Calculated properties

compound & space group & case & theory & remark & result & measured \\
\hline
trigonal LiFe₂IO₆ & P-31m & - & PBE+U & - & total magnetic moment per atom 0.00 Bohr magnetons per atom & - \\
3R-MoSSe & R3m & (0001) in-plane biaxial strain of -1% & PBE+D3(BJ) & without LO-TO splitting & highest-frequency Γ mode without LO–TO splitting 441 cm-1 & MoSSe (Janus 2H-type monolayer, P3m1): highest zone-centre phonon = 444 cm⁻¹ (monolayer, 10 K, Raman) \\
Cd5SeTe4 & I-4 & - & GLLB-SC & - & hole effective mass (harmonic mean over directions) 0.206 m0 & - \\
hexagonal K₃Cl₂Br & P-6m2 & P-6m2 ordering, 19% unlike pairs & HSE06 & doubtful: it includes the strain energy of another functional's geometry & configurational energy relative to the ordered P-6m2 structure containing 38% unlike pairs -1.452 meV per atom & - \\
TaW & Pm-3m & - & PBEsol & - & crystallographic density Dx 18.33 g/cm^3; average distance from each atom to its closest neighbor 2.779 Å; cell length a 3.209 Å; shortest distance between tungsten and a neighbouring atom 2.779 Å & - \\
orthorhombic Rb₂As₃ & Fmmm & - & PET-OMat-S (machine-learned potential) & - & formation energy -0.41 eV per atom & - \\
trigonal PtCuAl₃ & P3m1 & - & EAM (force field) & doubtful: it relaxed to a cell whose proportions differ from the given one's by over 8% & second-order elastic constant C44 21.77 GPa; Voigt-Reuss-Hill Poisson ratio ν_VRH 0.431; longitudinal acoustic velocity (polycrystalline average) 3.818 km s⁻¹; transverse wave speed cT in a polycrystalline solid 1.329 km s⁻¹; Debye temperature from elastic constants 179.2 K & - \\
4H-ZnS & - & (10-10) in-plane biaxial strain of +0.8% & HSE06@PBE & - & calculated band gap 3.36 eV & unstrained ZnS (4H, P63mc): band gap = 3.85 eV \\
SnSi5C6 & Cm & -3% biaxial strain in the (001) plane & GFN1-xTB (tight binding) & doubtful & electron effective mass 0.42 m0 & - \\
VS₂ & - & 2D sheet, isotropic in-plane strain of +2.4% & PBEsol & doubtful: the cells may be in different spin or electronic states, so their differences needn't come from the stated change & total magnetic moment per atom 0.13 Bohr magnetons per atom & - \\
B2 ZrRu & Pm-3m & external pressure of 4 GPa & PBEsol & - & calculated band gap 0.00 eV & - \\
In2GaAlS6 & R3 & - & HSE06@PBE & - & calculated band gap 1.61 eV & - \\
hexagonal VMo₂CrN₄ & P-6m2 & applied [11-20]–[0001] shear of +3.6% & LDA & - & density of states N(E) averaged over approximately EF ± 0.2 eV 0.452 states/eV per atom; total energy per atom referenced to zero strain 10.10 meV per atom; τ 10.17 GPa & - \\
tetragonal CuGe₂Pb₃O₆ & P4mm & - & rev-vdW-DF2 & - & cell volume per atom 16.9 A^3/atom & - \\
rhombohedral NaBiS₂ & R-3m & - & PBE & - & E − E(P4/mmm) -100.2 meV per atom & - \\
orthorhombic Y₃TaO₇ & Cmcm & - & PBEsol & - & hole effective mass (harmonic mean over directions) 1.732 m0 & - \\
trigonal PbSi₃C₂Ge₂ & P3m1 & - & PBE & - & cell volume per atom 16.6 A^3/atom & - \\
hexagonal B₆N₅P & P-62m & external pressure of 3 GPa & HSE06@PBE & - & calculated direct gap Eg,dir 1.463 eV & - \\
tetragonal Ba₂FeTaO₆ & P4/mmm & external pressure of 9 GPa & PBEsol & - & total magnetic moment per atom 0.34 Bohr magnetons per atom & - \\
cubic Cs₂TlNiF₆ & Fm-3m & - & PBEsol & - & total magnetic moment per atom 0.10 Bohr magnetons per atom & - \\
rhombohedral Ni₃In₂S₂ & R-3m & - & SevenNet-l3i5 (machine-learned potential) & - & cell volume per atom 16.5 A^3/atom & - \\
Zr2Nb2WRe & C2/m & - & PBEsol & - & mean Nb-site bond distance (CN = 6) 2.714 Å & - \\
rhombohedral Pb₆ZnSe₇ & R-3m & ε_[0001] = +1.2%, uniaxial & PET-OMAD-S (machine-learned potential) & - & cell volume per atom 26.8 A^3/atom & - \\
RuWO5 & Amm2 & -0.75% biaxial strain in the (100) plane & PET-OMat-S (machine-learned potential) & - & total energy per atom referenced to zero strain 2.019 meV per atom; direction-averaged in-plane stress σip (positive for tension) -3.413 GPa & - \\